{"formula": "gamma-pentaniobium trisilicide", "case": "point defect K_Nb (8-fold site), 1 in every 20 substituted", "xc": "GAM", "substitutional energy [eV]": 8.54}
{"formula": "W", "sg": "Im-3m", "case": "Zr substituting for W, 1 in 32", "xc": "r2SCAN meta-GGA", "a-axis length [Å]": 3.178, "mean dopant–neighbour distance over the 8 closest atoms [Å]": 2.795, "volume change per atom [%]": 0.761}
{"formula": "MgCaP2Se6", "sg": "R3", "case": "atomically thin sheet, 1L", "xc": "r2SCAN+rVV10", "ionization potential (IP) [eV]": 6.51}
{"formula": "NiCoPt5Fe3", "sg": "Pm", "xc": "DFT (PBEsol)", "formation enthalpy [eV per atom]": -0.17}
{"formula": "Cu4PbBaO4", "sg": "I-4m2", "xc": "r2SCAN meta-GGA", "V/N [Å^3/atom]": 15.8}
{"formula": "double perovskite MoYBa2O6", "xc": "BEEF-vdW", "D(E) averaged from about 0.2 eV below to about 0.2 eV above EF [states/eV per atom]": 0.383}
{"formula": "PbSnS2", "sg": "Pmmm", "case": "point defect As_S (next to 2 Pb and 4 Sn), 1 in every 12 substituted", "xc": "DFT (PBEsol)", "a-axis length [Å]": 4.100, "lattice constant b [Å]": 5.794, "unit-cell edge length c [Å]": 12.38, "mean dopant–neighbour distance over the 6 closest atoms [Å]": 2.883, "volume change per atom [%]": -0.233}
{"formula": "InPd4PtGe", "sg": "P4/mmm", "case": "neutral point defect In_Pd, 28-atom cell, chemical potentials of the pure elements", "xc": "HSE06 hybrid DFT", "remark": "doubtful: it includes the strain energy of another functional's geometry", "ΔEf [eV]": 0.21}
{"formula": "Nb3Mo3AgAl", "sg": "R3", "xc": "HSE06 hybrid DFT", "D(E) averaged from about 0.4 eV below to about 0.4 eV above EF [states/eV per atom]": 0.810}
{"formula": "CrLaAs2(11-20)", "sg": "R-3m", "case": "d_slab = 6.0 Å", "xc": "HSEsol", "remark": "doubtful: it includes the strain energy of another functional's geometry", "surface energy [J m-2]": 1.23}
{"formula": "strontium zirconium oxide", "sg": "Pnma", "xc": "r2SCAN meta-GGA", "V/N [Å^3/atom]": 13.9, "lab value": "volume = 13.79 Å³/atom (diffraction)"}
{"formula": "Al3AgLa3Ge2", "sg": "P-62m", "xc": "DFT-LDA", "theoretical Eg [eV]": 0.00}